| Formula | Space group | System | Method | Remark | Result | lab value |
|---|---|---|---|---|---|---|
| rhombohedral In2AsSb(11-20) surface | R3m | 11.2 Å thick layer | PBE+D3(BJ) | - | electron affinity χ 3.98 eV | - |
| AgZn2 | P63/mmc | (10-10) surface, 4.4 Å film | r2SCAN | - | ⟨d_NN⟩ 2.606 angstrom; slab thickness between the outermost nuclei 3.126 angstrom; shortest interatomic distance d_min 2.443 angstrom | - |
| monoclinic Ta6Mo(001) surface | C2/m | 21.7 Å thick layer | EAM (force field) | - | surface energy γ 2.43 J/m2 | - |
| rhombohedral Mg2PBr(11-20) surface | R3m | 8.5 Å thick layer | HSE06@PBE | - | computed min. direct gap 2.003 eV | - |
| B6P | R-3m | (10-11) surface, 9.5 Å film | HSE06 | - | computed bandgap energy 0.00 eV | bulk B6P (boron carbide type, R-3m): band gap 3.3 eV (300 K, indirect, E perpendicular to c, optical absorption) |
| WPBr | - | sheet | PBE | doubtful | IP 3.19 eV | - |
| BN | P-6m2 | sheet, 2 layers | LDA (VWN) | - | computed min. direct gap 4.373 eV | BN (hexagonal (layered), P63/mmc): smallest direct gap 6.42 eV (film, 300 K, photocurrent excitation spectroscopy) |
| rhombohedral CdGePAs(11-20) surface | R3m | 8.2 Å thick layer | PBEsol | - | ⟨d_NN⟩ 2.361 angstrom; slab thickness between the outermost nuclei 7.144 angstrom; shortest interatomic distance d_min 2.215 angstrom | - |
| stishovite (silicon(IV) oxide) | P42/mnm | (110) facet, 11.9 Å thick layer | HSE06@PBE | - | computed min. direct gap 5.997 eV | bulk SiO2 (P42/mnm): optical gap 8.75 eV (single crystal, 290 K, optical absorption threshold) |
| Ru2PAs | Pmn21 | (100) surface, 9.6 Å film | PBEsol | - | electronic density of states near the Fermi level (within about 0.2 eV) 0.687 states/eV per atom | - |
| monoclinic YSc4GaN6 | P2/m | Zr_Sc center (site 1 of 2), 25% Zr doping | PBEsol | - | lattice parameter a 5.544 angstrom; unit-cell edge length b 3.190 angstrom; unit-cell parameter c 7.886 angstrom; average distance from the impurity site to the 6 nearest atoms 2.231 angstrom; per-atom volume change ΔV/V_0 1.063 % | - |
| tetragonal TiTaC2(110) surface | P4/mmm | 8.8 Å thick layer | r2SCAN | - | computed bandgap energy 0.00 eV | - |
| orthorhombic dicopper sulfate (Cu2SO4) | Fddd | ultrathin sheet, 3 ML | vdW-DF2 | - | IP 5.74 eV | - |
| monoclinic W2S3Se | Cm | ultrathin sheet, 1L nanosheet | PBE | doubtful | electron affinity χ 3.89 eV | - |
| orthorhombic BaFe2S3 | Cmcm | - | PBE | doubtful | lattice parameter a 8.725 angstrom; unit-cell edge length b 10.68 angstrom; unit-cell parameter c 5.156 angstrom; mass density 4.771 g/cm^3; ⟨d_NN⟩ 2.340 angstrom; shortest interatomic distance d_min 2.158 angstrom | a = 8.787, b = 11.225, c = 5.288 Å (orthorhombic ladder structure, 295 K, neutron powder diffraction, on the paper's own axes) |
| Pt4S3Se3Te2 | Pm | - | HSE06 | - | computed bandgap energy 0.00 eV | - |
| Bi3SbTe6 | - | ultrathin sheet | optB88-vdW | - | electron affinity χ 4.60 eV | - |
| tetragonal BaMn2P2(101) surface | I4/mmm | 7.2 Å thick layer | vdW-DF-C09 | - | work function Φ 3.67 eV | - |
| rhombohedral MgZnSn2O6 | R3 | neutral V_Sn center (site 1 of 2), 40-atom simulation cell | r2SCAN | - | M_tot per cell 4 Bohr magnetons; largest atomic spin magnetic moment 0.641 Bohr magnetons | - |
| cubic Nb6InSn | Pm-3 | neutral Sn_In center, 32-atom simulation cell | PBEsol | - | average outward movement of the atoms coordinating the defect site -0.007 angstrom; maximum host-atom displacement Δr_max 0.009 angstrom | - |
| MgGeCS | Pmm2 | neutral Ge vacancy, 32-atom cell | PBE | - | M_tot per cell 3.956 Bohr magnetons; largest atomic spin magnetic moment 1.483 Bohr magnetons | - |
| hexagonal BiPd | P63/mmc | - | PET-MAD-S 1.6 (machine-learned potential) | - | ΔH_f -0.30 eV/atom | - |
| trigonal In5GaP6 | P3m1 | neutral Ga_In center (site 3 of 5), 36-atom supercell, referenced to the pure elements | revPBE | doubtful: it includes the strain energy of another functional's geometry | formation enthalpy -0.37 eV | - |
| rhombohedral In2SeS | R3m | ultrathin sheet, 2 ML | HSE06@PBE | doubtful | electron affinity χ 4.63 eV | - |